DFT results

tetragonal Ge4 Hf1 Ni2 V1 (space group No. 99)
functional: r2SCAN+rVV10
net magnetization: 0.21 Bohr magnetons per atom

Ti3NbAl2N2 (space group P3m1)
functional: GGA-PBEsol
remark: without LO-TO splitting
maximum zone-center phonon frequency (no LO-TO splitting): 608 cm^-1

trigonal Se1 Ta1 Te3 Zr1 (space group No. 156), under biaxial strain of -0.5% in the (0001) plane
functional: r2SCAN+D3(BJ)
remark: without LO-TO splitting
maximum zone-center phonon frequency (no LO-TO splitting): 259 cm^-1

Sc4Ga3N7 (space group Immm), on the lattice of Sc4In3N7
functional: r²SCAN
average nearest-neighbor distance: 2.254 Å
average Ga-site bond length (6 nearest neighbors): 2.260 Å

TiPt2Ni (space group P4/mmm)
functional: SevenNet-l3i5 (machine-learned potential)
heat of formation: -0.76 eV/atom

hexagonal CsICl₂ (cesium dichloroiodate) (space group No. 194)
functional: HSE06
V/N: 54.4 Å³ per atom
measured: CsICl2 (R-3m): volume = 35.27 Å³/atom (diffraction)

tetragonal Al1 B2 N3 (space group No. 119), under biaxial strain of +1.5% in the (110) plane
functional: HSE12
calculated energy gap: 4.72 eV

B20 PdAl, under biaxial strain of +1% in the (001) plane
functional: MEAM (force field)
V/N: 13.7 Å³ per atom